Computed values

* BaHgO2 in R-3m: PBEsol VRH shear modulus G 11.52 GPa, isotropic Young's modulus in the Voigt–Reuss–Hill (VRH) scheme 32.20 GPa, elastic modulus C11 63.86 GPa, elastic modulus C12 31.86 GPa, elastic modulus C13 45.24 GPa
* Li2CN2 in I4/mmm: PBE hole effective mass (harmonic mean over directions) 1.112 m_e
* rhombohedral LAO: r2SCAN calculated bandgap energy 4.4 eV [experiment: band gap 5.6 eV (single crystal, optical measurement)]
* cubic cadmium sulphide in F-43m, #216, -1.5% (111) biaxial strain: PBE hole effective mass (harmonic mean over directions) 0.298 m_e, strain energy 3.788 meV per atom, mean biaxial stress (tension positive) -1.460 GPa [experiment: unstrained CdS (P63mc): hole mass 0.8 m_e (300 K)]
* antifluorite lithium telluride, +2.4% uniaxial deformation along [111], cell otherwise fixed: GLLB-SC hole effective mass (harmonic mean over directions) 0.537 m_e
* KO3Br in R3m, #160, +1.2% (0001) biaxial strain: PBEsol calculated smallest direct gap 3.568 eV
* perovskite-type LaRh3B: PBEsol Poisson's ratio νH in the Hill approximation 0.329, polycrystalline longitudinal sound velocity 5.287 km s⁻¹, polycrystalline transverse sound velocity 2.668 km s⁻¹, elastic Debye temperature θD 360.6 K
* C15 Pt2La in Fd-3m: r2SCAN room-temperature resistivity 27 μΩ-cm